Calculated properties

Zn₃TeSe₂ [Cc, No. 9] by r2SCANh → magnetic moment 0.00 μB per atom
MgGeAs2 [I-42d] by AMSET without the carriers' screening of phonons (r2SCAN's bands fitted to HSE06's, with spin-orbit coupling) → Seebeck coefficient with 10¹⁹ electrons per cm³ at 600 K by AMSET -216 μV/K, rate at which polar phonons scatter electrons in the pure crystal at 600 K 20.3 per ps, share of polar phonons in the pure crystal's scattering of electrons at 600 K 90 %, conductivity with 10¹⁹ electrons per cm³ at 600 K by AMSET 317 S/cm
NdScO₃ (neodymium scandium oxide) [Pnma, No. 62] by PBE0 → volume 12.9 Å³ per atom; vs expt.: volume = 12.91 Å³/atom (diffraction)
NiOsO₄ (nickel osmium oxide) [Cmmm, No. 65] by r²SCAN → shear modulus 98 GPa, Young's modulus 252 GPa
intermetallic Ti₃NbAl₂ [P3̄m1, No. 164] by r2SCAN+rVV10 → density 4.89 g/cm³, energy above competing phases 1 meV/atom, cohesive energy 5.19 eV/atom, states at Fermi level 0.99 per eV per atom
intermetallic ScHf₂Ga₃ [Imm2, No. 44] by r²SCAN → formation energy -0.61 eV per atom
Er₂Be₂SiO₇ [P4̄2₁m, No. 113], (100) facet by r²SCAN → surface energy 1.45 J/m²
Ag2In2SiSe6 [Cc] by r2SCAN+rVV10 → shear modulus 17 GPa, Young's modulus 44 GPa
fingerite (Cu₁₁V₆O₂₆) by r2SCAN+U → bulk modulus 82 GPa
MoGeAs [C2/m], (10-1) surface by r²SCAN → surface energy 1.25 J/m²
KPr3Se4 [P63/mmc] by r2SCAN+rVV10 → density 5.58 g/cm³, energy above competing phases 11 meV/atom, states at Fermi level 0.36 per eV per atom
intermetallic Zr₂Ir₂In [P4/mbm, No. 127] by r²SCAN → volume 19.0 Å³ per atom
SrPtSi (strontium platinum silicide) [P2₁3, No. 198], (210) facet by r²SCAN → work function 3.52 eV
Sc₂Si₂O₇ [P2₁/c, No. 14], (011) facet by r²SCAN → surface energy 1.25 J/m²
intermetallic LaMgCu₂ [P6₃/mmc, No. 194] by r²SCAN → shear modulus 24 GPa, Young's modulus 62 GPa
Ge3Si13 [P1] by r²SCAN → theoretical least direct gap 1.06 eV